Calculated properties

compound	symmetry	functional	result	experiment
Ti3N	No. 182	WC	lowest optical-branch frequency at the BZ center (negative for an imaginary mode) 125.4 1/cm	-
PbTe	No. 194	PET-OMat-S (machine-learned potential)	average volume per atom 43.8 Å³/atom	PbTe (Fm-3m): volume = 33.61 Å³/atom (298 K, diffraction)